Crystal  Space group  Theory  Remark  Formation energy from the elements [eV/atom]  lab value
Co₃RuSi₄  R3  DFT (LDA)  -  -0.70  -
WCePb₂S₆  P4/mmm  DFT-PBEsol  -  -0.47  -
Cd₃MgO₄  Amm2  revTPSS  doubtful: it includes the strain energy of another functional's geometry  -1.32  -
GeSiO₄  P4̄2₁m  r2SCAN+D3(BJ)-ATM  -  -2.37  -
Ni₃Sb₂PBr  C2  MACE-MPA-0 (machine-learned potential)  -  -0.17  -
ZrHfSrBaO₆  P4/nmm  SevenNet-0+D3(BJ) (machine-learned potential)  -  -3.42  -
kesterite-type SnZnCu₂S₄  -  DFT-PBEsol  -  -0.50  formation enthalpy = -468 kJ/mol (at 298 K, by reaction calorimetry from simple sulphides)
Pd₃Mg₃As₄  P4̄3m  MACE-MPA-0 (machine-learned potential)  -  -0.32  -
4H-SiC  -  DFT-PBEsol  doubtful: it includes the strain energy of another functional's geometry  -0.28  formation enthalpy = -66.6 kJ/mol (4H)
CdCl₂  P3̄m1  rev-vdW-DF2  -  -1.23  CdCl2 (R-3m): formation enthalpy = -391.5 kJ/mol (298 K)
TaBiS₄  P6̄m2  LAK  doubtful: it includes the strain energy of another functional's geometry  -0.37  -
Ru₄SiGe  P6̄m2  MACE-MPA-0 (machine-learned potential)  -  -0.09  -
MgSr₃Si₈  R32  DFT-r2SCAN  -  -0.26  -
Ti3C2Ge  P63/mmc  DFT (LDA)  doubtful: it includes the strain energy of another functional's geometry  -0.94  -
SnCs₂As₂  Ibam  PBEsol+D3(BJ)  doubtful: it includes the strain energy of another functional's geometry  -0.44  -
CoCu3  P63/mmc  SCAN  doubtful: it includes the strain energy of another functional's geometry  0.22  -